Calculated properties

* sphalerite-type cadmium selenide: DFT-LDA bulk modulus B_0 56 GPa; vs experiment: CdSe (P63mc): bulk modulus 53.2 GPa (ultrasonics)
* orthorhombic SrBiO2Cl [Cmcm, no. 63]: DFT-LDA bulk modulus B_0 53 GPa
* B2 MnNi, on the lattice of MnZn: PET-OMat-S (machine-learned potential) bulk modulus B_0 111 GPa
* orthorhombic CuInGaO4 [Imma, no. 74]: MACE-MPA-0 (machine-learned potential) bulk modulus B_0 122 GPa
* L12 NbRh3: GGA-PBEsol bulk modulus B_0 284 GPa
* diamond-cubic germanium: DFT-LDA bulk modulus B_0 73 GPa; vs experiment: bulk modulus 77.2 GPa
* cubic platinum [Fm-3m, no. 225]: r²SCAN bulk modulus B_0 273 GPa; vs experiment: bulk modulus 278 GPa
* Cd6MgSeTe6 [Cm]: PET-OMAD-S (machine-learned potential) bulk modulus B_0 40 GPa
* MnFe2Ni9 [Cmmm]: PET-OMat-S (machine-learned potential) bulk modulus B_0 173 GPa
* cubic NbZn3 [Pm-3m, no. 221], on the lattice of MnZn3: GGA-PBE bulk modulus B_0 190 GPa
* Ta [Im-3m]: r2SCAN+rVV10 bulk modulus B_0 206 GPa; vs experiment: bulk modulus 192 GPa (bcc, single crystal, 300 K, adiabatic)
* cubic BaCaTi2O6 [Fm-3m, no. 225], on the lattice of BaSrTi2O6: MACE-MPA-0+D3(BJ) (machine-learned potential) bulk modulus B_0 172 GPa